First-principles data

DFT-r2SCAN predicts that TlLuTe2 [R-3m] has an average volume per atom of 33.8 Å^3/atom.

DFT-r2SCAN predicts that RuRe₃V₃Si [R3m] has an average volume per atom of 13.4 Å^3/atom.

rev-vdW-DF2 predicts that ordered ThSe₀.₅S₁.₅ [Pmc2₁] has an average volume per atom of 22.9 Å^3/atom.

DFT-r2SCAN predicts that NiSrGe [Pnma] has an average volume per atom of 22.5 Å^3/atom. In the lab, NiSrGe (Pnma) shows a volume of 22.71 Å³/atom (293 K, diffraction).

DFT-r2SCAN predicts that PtNiNb [P4₂nm] has an average volume per atom of 14.7 Å^3/atom.

DFT-r2SCAN gives SrPbZr2S6 [Pmc21] an average volume per atom of 23.6 Å^3/atom.

DFT-PBE gives Nb₅ZrB₄ [P4/m] (spin polarisation off) an average volume per atom of 13.1 Å^3/atom.

r²SCAN+U gives Cr₂NaO₄ [P2₁/m] an average volume per atom of 11.7 Å^3/atom.

DFT-PBE gives KCuPo [P63/mmc] an average volume per atom of 32.3 Å^3/atom.

r²SCAN+U gives ZnMnC₂O₆ [R-3] an average volume per atom of 9.8 Å^3/atom.

r²SCAN+rVV10 predicts that Rb3YO3 [C2/m] has an average volume per atom of 23.3 Å^3/atom.

r²SCAN+U+rVV10 gives Mn₃Tl₂Cl₈ [R-3m] an average volume per atom of 27.4 Å^3/atom.

r²SCAN+U predicts that VNbO₄ [I4₁md] has an average volume per atom of 11.1 Å^3/atom.

DFT-r2SCAN predicts that CrMoF6 [P21/c] has an average volume per atom of 12.8 Å^3/atom.

r²SCAN+U predicts that CoAgF₃ [R-3c] has an average volume per atom of 12.5 Å^3/atom.

DFT-r2SCAN gives AgLiI₂ [I4₁/amd] an average volume per atom of 28.2 Å^3/atom.

DFT-HSE06 gives Na₅KO₃ [Imm2] an average volume per atom of 15.4 Å^3/atom.

DFT-r2SCAN gives AgK [Pm-3m] an average volume per atom of 33.1 Å^3/atom.

DFT-HSE06 gives Sr2CrNbO6 [Fm-3m] an average volume per atom of 12.2 Å^3/atom.

DFT-r2SCAN gives LiSrBe3F9 [R3] an average volume per atom of 12.6 Å^3/atom.

DFT-r2SCAN gives Be₂Pt [P6₂22] an average volume per atom of 10.4 Å^3/atom.

DFT-r2SCAN predicts that ThZr2S4 [P2/m] has an average volume per atom of 22.1 Å^3/atom.

DFT-r2SCAN predicts that Al₃AuCa [I4mm] has an average volume per atom of 20.2 Å^3/atom.

DFT-r2SCAN predicts that Fe3PtC [Pm-3m] has an average volume per atom of 11.5 Å^3/atom.

DFT-r2SCAN gives L10 PdNi an average volume per atom of 12.9 Å^3/atom.

DFT-r2SCAN gives TaTlO₃ [P4mm] an average volume per atom of 16.1 Å^3/atom.

r²SCAN+rVV10 predicts that BaSb [P6₃/mmc] has an average volume per atom of 42.1 Å^3/atom.

r²SCAN+rVV10 predicts that AuAg₂SbS₃ [Cc] has an average volume per atom of 22.3 Å^3/atom.

DFT-PBE predicts that barytocalcite BaCaC₂O₆ has an average volume per atom of 13.9 Å^3/atom. In the lab, BaCaC2O6 (P21/m) shows a volume of 13.32 Å³/atom (diffraction).

DFT-r2SCAN predicts that CoNa₂NH₂ [Immm] has an average volume per atom of 12.2 Å^3/atom.

DFT-r2SCAN gives IrOsTb₆ [P2₁/m] an average volume per atom of 26.8 Å^3/atom.

DFT-r2SCAN gives Ba₂CuO₅C [P-42₁m] an average volume per atom of 14.2 Å^3/atom.